Calculated properties

DFT-PBE gives CoNiCu2 (Imm2) (+3% uniaxial strain along [001], other dimensions held) a calculated energy band gap of 0.0 eV. GW (G₀W₀@PBE) gives ordered AlP0.5As0.5 (#160) a calculated energy band gap of 2.1 eV. DFT-HSE06 gives ordered Mg0.5Zn0.5S0.75Se0.25 (#156) ((0001)-plane biaxial strain: +1.6%, cell clamped out of plane) a calculated energy band gap of 3.0 eV. DFT-PBE gives GeSi2N4 (#6) (at p = 10 GPa) a calculated energy band gap of 3.9 eV. DFT-HSE06 gives ordered PbZr0.5Ti0.5O3 (#123) (at p = 2.5 GPa) a calculated energy band gap of 3.3 eV. AM05 predicts that InAlN2 (I-42d) has a calculated energy band gap of 1.3 eV. Experimentally, Al0.5In0.5N (alloy, wurtzite, P63mc) has an optical gap of 2.56 eV (film, sputtered on sapphire, degenerate n-type 10^20-10^21 cm-3, Burstein-Moss shifted). DFT-r2SCAN predicts that 3C-carborundum has a calculated energy band gap of 1.7 eV. As measured, SiC (F-43m) has a band gap of 2.2 eV (3C, 298 K). DFT (LDA) predicts that LuCo4B (#191) has a calculated energy band gap of 0.0 eV. DFT-PBEsol predicts that ordered PbS0.9Se0.1 (#12) (under uniaxial strain of +4.5% in the [001] direction) has a calculated energy band gap of 0.0 eV. DFT-PBEsol gives NaIn3 (#221) a calculated energy band gap of 0.0 eV. DFT-PBE predicts that MgGeN2 (P3m1) (-0.5% biaxial strain in the (0001) plane) has a calculated energy band gap of 0.2 eV. Experimentally, MgGeN2 (Pna21) has a band gap of 4.28 eV (film, optical transmittance). HSE06@PBE gives Rb2PtSi2 (#164) a calculated energy band gap of 0.4 eV.